Computed values

We ran r2SCAN+U and HSE06 on ZnMoF6 [R-3] and found that its clamped-ion dielectric permittivity ε(∞) is 2.43, its phonon contribution to the static permittivity is 4.43, its RI is 1.56, its double refraction is 0.023, its sub-bandgap reflectance is 0.048 and its electronic polarizability volume is 8.10 Å³ per formula unit.
When Mg3CdTe4 [P-4m2] is calculated with r2SCAN, the temperature coefficient of the band gap at room temperature is -0.77 meV/K, the zero-point renormalization of the band gap is -102 meV, the Eg(300 K) − Eg(static lattice) is -277 meV, the change in band gap from 0 to 300 K is -175 meV and the orientationally averaged clamped-ion permittivity is 5.50.
We ran r2SCAN on AlB2-type TaB2 and found that its V/N is 9.1 Å³/atom. Experimentally, it has a volume of 8.81 Å³/atom (diffraction).
When SrTeO4 [Pbcn] (for T = 300 K) is calculated with r2SCAN, the cubic-to-harmonic force ratio in percent at classical thermal displacements is 13, the 100 × τ_4ph⁻¹/τ_total⁻¹ for heat-carrying modes is 7 and the 100 × κC/(κP + κC) is 7.
We ran r2SCAN and r2SCAN+rVV10 on chalcopyrite ZnSiSb2 and found that its ordinary index of refraction no (E ⊥ c) is 3.754 and its index of refraction for c-polarized light is 3.800.
When electrons in FePSe [P21/c] is calculated with r2SCAN + SOC (remark: The undoped crystal's own electrons and holes change the coefficient by 10 μV/K or more up to 10¹⁹ per cm³ at 900 K, and the second set's often at heavier doping and lower temperature too. Those values hang on the gap, and on giving electrons and holes the same relaxation time. r2SCAN usually makes a gap too narrow), the (PF/τ)_max (300 K) is 32 ×10¹⁰ W/(m K² s), the (PF/τ)_max (600 K) is 48 ×10¹⁰ W/(m K² s) and the (PF/τ)_max (900 K) is 52 ×10¹⁰ W/(m K² s).
When Ba3TiSn2O9 [P-3m1] is calculated with r2SCAN, the Froehlich coupling parameter of the electron polaron is 1.89, the polaronic binding energy of a conduction electron is 133 meV, the electron polaron effective mass is 0.78 m_0, the Fröhlich α (holes) is 3.33, the Eb (hole polaron) is 239 meV and the polaron effective mass mp* (holes) is 3.9 m_0.
We ran r2SCAN on nowackiite (Cu6Zn3As4S12) and found that its ν of the strongest IR band is 253 cm-1, its intensity of the strongest infrared line is 1580 km/mol, its total infrared intensity is 4928 km/mol and its largest ωLO among the polar modes is 382 cm-1.
We ran r2SCAN + SOC on holes in Au2S [Pn-3m] and found that its (PF/τ)_max (300 K) is 2.9 ×10¹⁰ W/(m K² s), its (PF/τ)_max (600 K) is 12 ×10¹⁰ W/(m K² s) and its (PF/τ)_max (900 K) is 23 ×10¹⁰ W/(m K² s).
We ran r2SCAN on rock-salt CaS [Fm-3m] and found that its avg. on-site spring constant k of Ca is 90 N/m and its avg. on-site spring constant k of S is 93 N/m.
When Li2CaBr4 [C2/m] is calculated with r2SCAN+rVV10, the √⟨u_a²⟩ of Li at 298 K is 0.204 angstrom, the rms displacement u_rms of Li along [010] at T = 298 K is 0.182 angstrom, the rms displacement of Li along c at 298 K is 0.188 angstrom, the √⟨u_a²⟩ of Ca at 298 K is 0.161 angstrom, the rms displacement u_rms of Ca along [010] at T = 298 K is 0.128 angstrom and the rms displacement of Ca along c at 298 K is 0.164 angstrom.
We ran r2SCAN on CaSc2O4 [Cmcm] (for T = 300 K) and found that its 50% thermal conductivity accumulation frequency at 100 nm grain size is 149 cm-1 and its 90% thermal conductivity accumulation frequency at 100 nm grain size is 315 cm-1.